[r2SCAN meta-GGA] ordered Mg0.75Zn0.25O in Pm-3m, No. 221: V/N = 9 Å^3/atom
[r2SCAN meta-GGA] inverse Heusler Mn2CoSi: V/N = 11 Å^3/atom
[r2SCAN meta-GGA] K5BaNb6O18 in P-3m1: V/N = 13 Å^3/atom
[r²SCAN+rVV10] MnZr3N5 in C2/m, No. 12: V/N = 12 Å^3/atom
[r²SCAN+rVV10] Y2ZnAs2Se in Pnma, No. 62: V/N = 22 Å^3/atom
[r2SCAN meta-GGA] Zr6AlGe in P4/mbm: V/N = 21 Å^3/atom
[r2SCAN meta-GGA] PdTiF6 in Fm-3m, No. 225: V/N = 16 Å^3/atom
[r2SCAN meta-GGA] RbAu in Pm-3m: V/N = 34 Å^3/atom; vs measured: volume = 34.64 Å³/atom (diffraction)